Calculated properties

With DFT-r2SCAN, we obtain for the point defect Be_i in orthorhombic ordered Hf0.5Ti1.5N in Amm2 an E_b of one added Be atom of -1.87 eV, a ΔV_rel(Be_i) of 6.2 Å³ and a net cell magnetic moment change ΔM for one added Be atom of 0.00 μ_B.
Calculations on a tetragonal Fe3Ni12Ge(001) slab in P4/mmm with RPBE yield a RPBE adsorption energy of O of 0.00 eV.
With DFT-r2SCAN, we obtain for tetragonal ZrTaCu in P4/nmm a total magnetic moment per atom of 0.00 μB/atom.
Calculations on BaSn3O4 in P-62c (gap: G0W0, wavelength: 589, thickness: 500) with r²SCAN+rVV10 yield a calculated Kane energy at the minimum direct band gap of 2.65 eV.
Calculations on orthorhombic CaPd2As in Pnma with DFT-r2SCAN yield a G of 32 GPa and a Young's modulus of 86 GPa.
Calculations on orthorhombic KZnScTe3 in Cmcm with DFT-HSE06 yield a calculated band gap E_g of 1.69 eV.
With DFT-r2SCAN, we obtain for antifluorite K2O in Fm-3m a G of 15 GPa and a Young's modulus of 39 GPa.
With DFT-PBEsol, we obtain for triclinic Fe7Al12 in P-1 a D_calc of 4.77 g/cm3, an E_compound − E_competing phases of 45 meV atom⁻¹ and a Fermi-level density of states of 0.61 per eV per atom.
With DFT-r2SCAN, we obtain for tetragonal Ca4ZnIn3 in P4/mmm a D_calc of 4.33 g/cm3, an E_compound − E_competing phases of 21 meV atom⁻¹, a cohesive energy per atom of 2.62 eV per atom and a Fermi-level density of states of 0.42 per eV per atom.
Calculations on tetragonal Mn16O3SF24 in I-42m with r²SCAN+U yield a G of 27 GPa and a Young's modulus of 75 GPa.
With r²SCAN+rVV10, we obtain for orthorhombic Dy4Ni3Ge in Pmm2 an incompressibility of 85 GPa.
With r²SCAN+U, we obtain for calcite-type VBO3 a site magnetic moment (max.) of 1.61 μ_B, a J_s of 0.52 T and a FM stabilisation energy against the most favourable competing order of 7 meV per magnetic atom. As measured, it has a saturation moment per atom of 0.362 μB (single crystal, static magnetisation).